Simulation summary

With DFT (PBEsol), we obtain for orthorhombic BaCoO2 (space group Cmme, no. 67) ((010) biaxial strain, ε = -0.75%) a total magnetic moment per atom of 0.0 Bohr magnetons per atom.

With OFR2, we obtain for cubic ScNi4Zn (space group F-43m, no. 216) a density of states N(E) averaged over approximately EF ± 0.2 eV of 0.606 states/eV per atom.

With DFT-LDA, we obtain for tetragonal UPd2Si2 (space group I4/mmm, no. 139) a density of states N(E) averaged over approximately EF ± 0.4 eV of 1.539 states/eV per atom and a largest single-site spin moment (m_max) of 1.792 μB. Measurements on it find an ordered moment of 2.2 μB (for U, give or take 0.1, at 5 K, by neutron diffraction, on a single crystal).

Calculations on monoclinic KH2PO3Se (space group Cm, no. 8) ([100], [010] shear strain component = +1.2%) with DFT (PBEsol) yield an electron effective mass m* of 0.43 m_e.

Calculations on C16H6F4N2O2 (space group P21/c) (at 4 GPa) with HISS (remark: doubtful) yield an electron effective mass m* of 3.98 m_e.

Calculations on tetragonal LiZrNiIn (space group P4/nmm, no. 129) with mTASK yield a density of states N(E) averaged over approximately EF ± 0.2 eV of 0.384 states/eV per atom.

Calculations on layered LiNbO2 (uniaxial [11-20] strain of -3.6%) with PBEsol+DMFT yield a largest screened d-shell local moment in the paramagnetic phase of 0.000 μB and a largest equal-time local magnetic moment of any d shell of 1.509 μB.

With DFT (PBEsol), we obtain for tetragonal Co4Si (space group I4/m, no. 87) (non-spin-polarized) a density of states N(E) averaged over approximately EF ± 0.4 eV of 1.544 states/eV per atom and a ΔE vs. the FM-initialized calculation of 15.05 meV per Co atom.

With MACE-MPA-0 (machine-learned potential), we obtain for cubic Ba4Ni (space group Pm-3m, no. 221) a cell volume per atom of 51 Å3/atom.

Calculations on orthorhombic In7P3As3Sb (space group Imm2, no. 44) ([100], [001] shear strain component = +1.12%) with r2SCAN meta-GGA yield a calculated direct band gap of 0.193 eV.

With DFT (PBEsol), we obtain for monoclinic In2Ga2N3As (space group Pm, no. 6) a cell volume per atom of 18 Å3/atom.

With HSE06 hybrid DFT, we obtain for tetragonal CuAl3As2Te2 (space group P-4m2, no. 115) a formation energy from the elements of -0.6 eV/atom.